First-principles data

[DFT-PBEsol] tetragonal FePt₄ in I4/m: net magnetic moment = 0.75 μB/atom
[PET-OMat-S (machine-learned potential)] tetragonal MgSc₂Pd₃ in P4/mmm: lowest optical phonon at the zone centre (negative if imaginary) = 78.29 cm⁻¹
[PET-MAD-S 1.6 (machine-learned potential)] hexagonal TaB₂, under biaxial strain of +2.4% in the (101̄0) plane, other dimensions fixed (remark: without LO-TO splitting): highest zone-center phonon frequency = 823 cm-1
[DFT-r2SCAN] orthorhombic Ta₄CN₃ in Pmm2: lattice constant a = 2.874 Å, lattice constant b = 5.926 Å, lattice constant c = 5.131 Å, density = 14.78 g/cm³, mean distance to the nearest neighbour = 2.224 Å
[DFT (LDA)] cubic Ca₃InO in Pm3̄m: lowest optical phonon at the zone centre (negative if imaginary) = 117.2 cm⁻¹
[r2SCAN+rVV10] hexagonal TiCoGe in P6̄2m, under uniaxial strain of -2.4% in the [112̄0] direction: net magnetic moment = 0.16 μB/atom
[PBEsol+SOC] tetragonal Co₄Al₃Si in P4/mmm: net magnetic moment = 0.14 μB/atom
[TM] tetragonal BaBe₂PAs in I4mm: volume = 18.4 Å³/atom
[SevenNet-l3i5 (machine-learned potential)] monoclinic Sn₂TaNbO₇ in Cm: transverse speed of sound in a polycrystal = 2.313 km/s, elastic Debye temperature = 317.7 K
[DFT-HSE06] tetragonal Mo₂RuNi in P4/mmm (remark: doubtful: it includes the strain energy of another functional's geometry): formation energy = 0.03 eV/atom
[DFT-r2SCAN] orthorhombic Ba₄In₃Ga₃Si₂ in Imm2 (remark: doubtful: the cell and its end members may not have kept one structure): energy of mixing from Ba2Ga3Si and Ba2In3Si in the P-6m2 structure = 5.262 meV/atom
[r2SCAN+SOC] tetragonal CaCu₃Si in I4mm, lattice parameters set to CaPt₃Si values: computed band gap = 0.00 eV
[DFT-r2SCAN] orthorhombic ordered MgS₀.₅Te₀.₅ in Pmn2₁, at 1.5 GPa: lowest optical phonon at the zone centre (negative if imaginary) = 49.35 cm⁻¹
[DFT-r2SCAN] alpha-Ga2O3 in R-3c: volume = 9.7 Å³/atom; vs experimental value: Ga2O3 (C2/m): volume 10.44 Å³/atom (273 K, diffraction)
[r2SCAN+D3(BJ)-ATM+SOC] monoclinic Sc₂AlGaN₄ in C2/m, under biaxial strain of +2.4% in the (001) plane, other dimensions fixed: computed band gap = 1.61 eV
[DFT-PBEsol] monoclinic LiAgAl₂TeSe₃ in Cm: shear modulus (Hill average) = 16.97 GPa, Young's modulus (Hill average) = 45.37 GPa, highest zone-centre vibration of the computed cell = 394.5 cm⁻¹, energy of mixing from LiAgAl2Se4 and LiAgAl2Te4 in the I-42m structure = 7.615 meV/atom, Poisson's ratio (Hill average) = 0.337, longitudinal speed of sound in a polycrystal = 3.922 km/s
[DFT-r2SCAN] Mg4GaSn in P4/mmm: lattice constant a = 4.653 Å, lattice constant c = 6.675 Å, density = 3.282 g/cm³, mean distance to the nearest neighbour = 2.830 Å
[DFT-HSE06] In3Ga3PAs5 in Pmm2: computed band gap = 0.74 eV
[MS2] trigonal ordered Sn₀.₂₅Si₀.₇₅ in P3m1, under uniaxial strain of -1% in the [0001] direction: energy relative to the unstrained cell = 1.326 meV/atom, uniaxial stress, positive in tension = -1.808 GPa
[DFT-HSE06] orthorhombic Pd₄Au in Immm: volume = 15.5 Å³/atom
[DFT-r2SCAN] rhombohedral Ba₂LaRuO₆ in R3̄, -0.75% (0001) biaxial strain (remark: not the ground state): largest spin moment on one atom = 1.816 μB, energy relative to the unstrained cell = 1.008 meV/atom, mean in-plane stress, positive in tension = -1.366 GPa; vs experimental value: unstrained Ba2LaRuO6 (P-1): ordered moment 1.96 μB (powder, for Ru, neutron diffraction)
[PET-MAD-S 1.6 (machine-learned potential)] trigonal In₂Ga₃AlSb₆ in P3m1: formation energy = -0.21 eV/atom
[DFT-r2SCAN] orthorhombic WNbSi in Pmmn: electron-phonon coupling constant λ = 0.493, electrons' mean free path at 300 K = 4.510 nm
[DFT-PBEsol] tetragonal BeCu₂GeSe₄ in I4̄: highest zone-centre vibration of the computed cell = 481.5 cm⁻¹
[PET-OMAD-S (machine-learned potential)] In4AlP4As in Imm2, +3% biaxial strain in the (010) plane, other dimensions held: lowest optical phonon at the zone centre (negative if imaginary) = 49.94 cm⁻¹
[GAM] monoclinic Na₅InO₄ in C2/m: computed band gap = 0.92 eV
[RS-DDH+SOC] RbNa2H3 in Immm, on the lattice of CsNa2H3: computed smallest direct gap = 5.624 eV
[PET-MAD-S 1.6 (machine-learned potential)] trigonal CsAg₅Bi₂ in P3m1: formation energy = 0.02 eV/atom
[DFT (LDA)] Tl2HSCl in P4mm: computed band gap = 0.65 eV
[DFT-r2SCAN] monoclinic Cs₂Te₅ in C2/m: formation energy = -0.69 eV/atom
[MACE-MPA-0+D3(BJ) (machine-learned potential)] orthorhombic Ca₂C₃ in Pnnm: formation energy = -0.12 eV/atom
[DFT-r2SCAN] tetragonal Ag₂CdPbS₄ in I4̄2m: lowest optical phonon at the zone centre (negative if imaginary) = 34.07 cm⁻¹